formula & symmetry & case & theory & remark & result & measured \\
\hline
CoPdSb2 & P-3m1 & (10-10) surface, 6.8 Å film & r²SCAN+rVV10 & - & surface energy 1.20 J/m2 & - \\
Mg2Fe3P & R-3m, #166 & ruthenium-on-iron substitution (Ru(Fe)), substituted fraction x = 1/12 & PBEsol & not the ground state & substitution energy 0.00 eV & - \\
Zr4ZnIn & C2/m, #12 & - & HSE06 & doubtful: it includes the strain energy of another functional's geometry & formation energy -0.21 eV/atom & - \\
CaMg5As4 & P-3m1 & (11-20) surface, 8.6 Å film & SG4 & doubtful: it includes the strain energy of another functional's geometry & surface energy 0.86 J/m2 & - \\
FeCo7 & P-6m2, #187 & - & HSE06 & doubtful: it includes the strain energy of another functional's geometry & formation energy 0.00 eV/atom & - \\
ordered Hf0.25Zr0.75Se2 & R-3m, #166 & free-standing 2D crystal, 2-layer stack & rVV10 & - & mean electron effective mass 0.35 m_e & - \\
Ru2Ni3Al5 & Cmmm, #65 & (100) surface, 6.1 Å thin film & HSE06 & doubtful: it includes the strain energy of another functional's geometry & surface energy 2.21 J/m2 & - \\
L12 VRh3 & - & - & PET-MAD-S 1.6 (machine-learned potential) & - & volume 13.4 Å³/atom & volume = 13.55 Å³/atom (diffraction) \\
KHgSe & - & (001) film, about 7 Å thick (on the ordered crystal's own axes), with Cs for the outermost K & LDA & - & electron affinity 1.70 eV & - \\
CaYSe2 & P4/mmm, #123 & - & HSE06 & - & elastic constant C33 161.5 GPa; elastic constant C44 30.97 GPa; Poisson's ratio (Hill average) 0.238 & - \\
Mn4Co3Ni & P4/mmm, #123 & (110) surface, 6.0 Å thin film & MACE-MPA-0 (machine-learned potential) & - & surface energy 1.95 J/m2 & - \\
YZrGe & I4/mmm & - & r²SCAN & - & density of states within about 0.4 eV of the Fermi level 0.978 states/eV per atom & - \\